Simulation summary

With HSE06@PBE, we obtain for Al1 Ga1 O3 (space group R-3) a calculated band gap of 5.47 eV. When Al1 Ga1 O3 (alloy, R-3c) is measured, the band gap is 6.45 eV (film, XPS energy-loss onset).
With DFT (LDA), we obtain for a nanosheet of 1T-SnS2 (2L) a calculated band gap of 1.33 eV. Experiment gives SnS2 (P-3m1) a band gap of 2.27 eV (monolayer).
With DFT (LDA), we obtain for C5 Ge3 Pb2 Si4 Sn2 (space group Pm) a calculated band gap of 0.00 eV.
Calculations on MgHgZn2S4 (space group Pm) with DFT-r2SCAN yield a calculated band gap of 1.66 eV.
With DFT-HSE06, we obtain for ScAlN2 (space group P4/mmm) a calculated band gap of 1.81 eV.
With PBE+D3, we obtain for the (11-20) surface of MgCdS2 (space group P3m1) (10.2 Å film) a calculated band gap of 2.39 eV.
Calculations on Ge1 Hf1 O8 Si1 Zr1 (space group I-4m2) with DFT-HSE06 yield a calculated band gap of 6.73 eV.
With HSE06@PBE, we obtain for the Ga1 Nb1 O4 (001) surface (space group C2/m) (slab thickness = 18.9 Å) a calculated band gap of 5.31 eV.
With DFT-PBEsol, we obtain for a (110)-oriented slab of Al1 B1 Be1 (approximately 9 Å thick) a calculated band gap of 0.00 eV.
Calculations on a sheet of BN (space group Fmm2) (3 layers) with DFT-r2SCAN yield a calculated band gap of 4.37 eV. When BN (hexagonal, trilayer, P63/mmc) is measured, the band gap is 6.2 eV (few layers, doped, 3 layers, 4.7 K, scanning tunnelling spectroscopy).
With HSEsol, we obtain for the Al1 Ga1 N1 P1 (11-20) surface (space group P3m1) (slab thickness = 8.7 Å) a calculated band gap of 1.59 eV.
With revPBE, we obtain for a (001)-oriented slab of Ni1 Si1 (approximately 8 Å thick) a calculated band gap of 0.00 eV.